Simulation summary

## Hf₃Co₃GeSi₂ (P6̄)
DFT (PBE) results
density of states within about 0.2 eV of the Fermi energy: 0.645 states/eV per atom

## Li₂BiNbO₆ (Fm3̄m)
DFT (PBEsol) results
remark: doubtful
hole effective mass (harmonic mean over directions): 1.541 m₀

## HInO2 (Pmn21)
DFT (PBEsol) results
remark: without LO-TO splitting
top zone-centre optical mode: 2098 1/cm

## CaSrSn₂O₆ (P4/mmm), under 4 GPa pressure
RPBE results
remark: doubtful
hole effective mass (harmonic mean over directions): 1.035 m₀

## CoB₂SnO₆ (R3̄)
PBE+U results
formation energy from the elements: -2.33 eV atom⁻¹

## SnSiO₄ (P3̄m1)
HSE06@PBE results
computed E_gap: 3.69 eV

## PbTeO₃ (P2₁/m), under uniaxial strain of -2% in the [010] direction
HSE06@PBE results
computed direct band gap: 3.476 eV

## Li₂HOI (Pnma)
r2SCAN meta-GGA results
formation energy from the elements: -1.61 eV atom⁻¹

## CrTeO₆ (P4mm), under 5 GPa pressure
DFT (PBEsol) results
(V − V0)/V0: -3.098 %

## Ga₂SeS (R3m)
PBEsol+D3(BJ) results
remark: without LO-TO splitting
top zone-centre optical mode: 340 1/cm
measured: GaSe0.5S0.5 (alloy, layered hexagonal, P63/mmc): highest zone-centre phonon = 340 cm⁻¹ (Raman spectroscopy)

## KInP₂S₇ (C2)
r2SCAN meta-GGA results
V/N: 25.6 Å^3/atom
measured: volume = 24.74 Å³/atom (diffraction)

## Li₃Te₄NbO₁₂ (P1)
DFT (PBE) results
remark: doubtful
me*: 2.25 m₀

## PbSrHfTiO₆ (F4̄3m)
DFT-LDA results
formation energy from the elements: -3.15 eV atom⁻¹

## Zn2TiGeO6 (R3)
DFT (PBE) results
V/N: 10.2 Å^3/atom

## CdZn₃Te₄ (P3m1), ε = +1.5% along [0001], all other strain components zero
Stillinger-Weber (force field) results
energy difference ΔE with respect to the unstrained lattice: 1.583 meV/atom
σ (uniaxial, tension positive): 1.148 GPa

## zinc blende SnC
DFT (PBE) results
ΔE relative to P63mc: 1.17 meV/atom